| crystal | space group | case | theory | remark | result | experimental value |
|---|---|---|---|---|---|---|
| Mg₃InGaO₆ (magnesium indium gallium oxide) | R3m, #160 | - | DFT (r2SCAN) | - | calculated VBM–CBM gap 2.76 eV | - |
| In₂Ga₂AlSb₅ (indium gallium aluminum antimonide) | C222, #21 | - | PET-OMAD-S (machine-learned potential) | - | Hill-averaged shear modulus GH 23.18 GPa; Hill-averaged Young's modulus 59.17 GPa; maximum zone-centre vibrational frequency of the computational cell 301.0 1/cm; energy relative to the ordered C2 structure 0.344 meV/atom; Poisson's ratio (Hill) 0.276; theoretical Vickers hardness (Hv, empirical model) 3.501 GPa | - |
| rock salt AgCl | - | - | DFT-PBE | - | atomic volume 22.2 Å³/atom | volume = 21.33 Å³/atom (diffraction) |
| LaYTe₃ (lanthanum yttrium telluride) | P3m1, #156 | - | DFT-PBEsol | - | electron band mass 0.37 m_e | - |
| Ba₂TiSnO₆ (barium titanium tin oxide) | Pmm2, #25 | ε_[001] = +0.5%, uniaxial | PET-OMat-S (machine-learned potential) | - | total energy per atom referenced to zero strain 0.148 meV/atom; tension-positive uniaxial stress 0.669 GPa | - |
| Ni-Ag-In compound NiAgIn | P3m1, #156 | - | DFT-PBEsol | - | mass per unit volume 9.973 g/cc; average nearest-neighbor distance 2.670 Å; lattice parameter a 4.428 Å; unit-cell parameter c 5.519 Å; avg. NN distance at the Ag site (14 neighbors) 2.919 Å | - |
| Cu-Hf compound CuHf | Pm3̄m, #221 | - | PET-OMat-S (machine-learned potential) | without LO-TO splitting | highest phonon wavenumber at q = 0 (without LO–TO splitting) 140 1/cm | - |
| MnSe (manganese selenide) | I4̄m2, #119 | under biaxial strain of +2% in the (110) plane | DFT (LDA) | - | calculated VBM–CBM gap 0.39 eV | unstrained MnSe (NaCl type, Fm-3m): band gap = 2.5 eV |
| MgV₄Ge₁₁ (magnesium vanadium germanide) | P4mm, #99 | - | DFT-PBE | - | magnetic moment per atom 0.01 μB/atom | - |
| NbSi₃C₂Ge₂ | P3m1, #156 | - | rev-vdW-DF2 | - | mass per unit volume 4.925 g/cc; average nearest-neighbor distance 2.149 Å; lattice parameter a 3.062 Å; unit-cell parameter c 28.78 Å; avg. 1NN shell distance (Nb site) 2.847 Å | - |
| HfZrO₄ (hafnium zirconium oxide) | R3̄m, #166 | - | MACE-MPA-0+D3(BJ) (machine-learned potential) | - | atomic volume 11.0 Å³/atom | - |
| SiCO4 | Cc | - | SevenNet-l3i5 (machine-learned potential) | - | lowest zone-centre optic mode frequency (negative when imaginary) 100.3 1/cm | - |
| PdO₂ (palladium oxide) | I4₁/amd, #141 | ε_[001] = -1%, uniaxial | DFT-PBE | - | atomic volume 12.8 Å³/atom | - |
| AgScO2 | P4/mmm | - | DFT (LDA) | - | Fermi-surface average of vF 2.200 10⁵ m/s | - |
| Hf₃TiS₈ (hafnium titanium sulfide) | I4̄2m, #121 | under 6 GPa | DFT-PBEsol | - | atomic volume 18.6 Å³/atom | - |
| Sr2NbSnO6 | P4/mmm | - | DFT (r2SCAN) | - | electronic density of states near the Fermi level (within about 0.2 eV) 0.356 states/eV per atom | - |
| HfNb₃N₄ (hafnium niobium nitride) | R3̄m, #166 | - | revTPSS | doubtful: it includes the strain energy of another functional's geometry | ΔHf -1.28 eV/atom | - |
| MoW₃Se₅Te₃ | Pm, #6 | - | DFT-PBE | - | calculated VBM–CBM gap 0.72 eV | - |
| Ge₃Si | P3m1, #156 | - | DFT (r2SCAN) | - | calculated lowest direct band-gap energy E_dir 0.455 eV | - |
| AlBAs₂ | P6̄m2, #187 | - | PBE+D3(BJ) | - | mass per unit volume 4.385 g/cc; average nearest-neighbor distance 2.182 Å; lattice parameter a 3.442 Å; avg. NN distance at the As site (3 neighbors) 2.241 Å | - |
| WMo3S8 | Pmm2 | +2% biaxial strain in the (010) plane | GFN1-xTB (tight binding) | doubtful: it relaxed to a cell whose proportions differ from the given one's by over 8% | atomic volume 18.2 Å³/atom | - |
| Ti-Nb-Co compound TiNb₃Co₈ | P4̄m2, #115 | under biaxial strain of -1% in the (001) plane | DFT-PBE | doubtful | magnetic moment per atom 0.24 μB/atom | - |
| Ge₄SSe₃ | Pmc2₁, #26 | ε_[100] = -1%, uniaxial | HSE06@PBE | - | calculated lowest direct band-gap energy E_dir 1.472 eV | - |
| Ru-Rh-Co-Al compound RuRhCo₂Al₄ | Pmm2, #25 | uniaxial strain ∥ [010]: +1.6%, transverse dimensions constant | DFT-PBEsol | - | average nearest-neighbor distance 2.486 Å; shortest center-to-vertex distance in the Rh coordination polyhedron 2.512 Å; longest Rh–neighbour distance in the first coordination sphere 2.989 Å | - |